Calculated properties

revTPSS gives zircon-type TbVO4 a volume of 13.5 A^3/atom. As measured, it has a volume of 13.58 Å³/atom (diffraction). PET-OMat (a learned potential that was trained on PBE), at its own relaxed structure and not DFT's predicts that antifluorite K2O has a formation enthalpy of -1.02 eV/atom. Measurements on K2O (Fm-3m) find a formation enthalpy of -86.4 kcal/mol (anti-fluorite, 298 K). HSE06+D3 gives red lead (Pb3O4) a computed minimum direct band gap of 2.26 eV. PBE+D3 gives Mg3Cd (space group P63/mmc) a formation enthalpy of -0.08 eV/atom. As measured, it has a formation enthalpy of -22.6 kJ/mol for Mg3Cd (DO19). PBE+D3 gives Ba2SmInTe5 (space group Cmc21) a formation enthalpy of -1.32 eV/atom. vdW-DF2 gives AgSbO3 (space group #227) a volume of 15.0 A^3/atom. Measurements on AgSbO3 (Fd-3m) find a volume of 13.44 Å³/atom (298 K, diffraction). r2SCAN+D4 predicts that KV2O4(IO3)3 (space group Ima2) has a volume of 14.8 A^3/atom. Measurements on it find a volume of 15.30 Å³/atom (293 K, diffraction). DFT-PBEsol gives NaAlGe (space group #129) a formation enthalpy of -0.20 eV/atom. r2SCAN0 predicts that La3Se4 (space group #220) has a formation enthalpy of -2.44 eV/atom. In experiments on it, the formation enthalpy is -1.984 eV/atom (298 K). RPBE gives normal spinel MgAl2O4 a computed energy band gap of 5.04 eV. r2SCAN+D3 gives paraelectric SbSI an electronic contribution to the dielectric constant of 8.94. In the lab, SbSI (phase not stated) shows an electronic permittivity of 10 (along c, 295 K). DFT-PBEsol gives ZnCo2O4 (space group Fd-3m) a volume of 9.3 A^3/atom. vdW-DF-cx gives NaMnF3 (space group Pnma) a bulk elastic modulus of 61 GPa. r2SCANh predicts that zircon-type ScPO4 (space group #141) (remark: the highest polar mode's) has a zone-centre transverse optical phonon frequency of 1091 cm-1. optB86b-vdW gives α-spodumene (LiAlSi2O6) a volume of 9.9 A^3/atom. In the lab, it shows a volume of 9.72 Å³/atom (diffraction). DFT-r2SCAN gives zinc-blende CuCl (space group #216) (based on the r²SCAN-rVV10 crystal structure) an electronic contribution to the dielectric constant of 4.53. Measurements on it find an electronic permittivity of 3.6 (γ).